Computed values

| crystal | symmetry | system | method | result | measured |
|---|---|---|---|---|---|
| ZrMoN₂ | Pnma, orthorhombic | - | r2SCAN | lattice constant a 5.517 Å; lattice constant b 3.050 Å; lattice constant c 10.47 Å | - |
| (110) Sr₂Ru₃O₈ surface | C2/m, monoclinic | 10.8 Å thick layer | r2SCAN | electron affinity 3.5 eV | - |
| GeO₂ | Pna2₁, orthorhombic | - | HSE06 | volume 16 Å³/atom | GeO2 (P42/mnm): volume 9.23 Å³/atom (diffraction) |
| α-MoB2 | P6/mmm | N substituting for B, 12.5% N | PBEsol+DMFT | largest lasting moment of a d shell in the paramagnet 0.112 μB; largest instantaneous moment of a d shell 1.745 μB | - |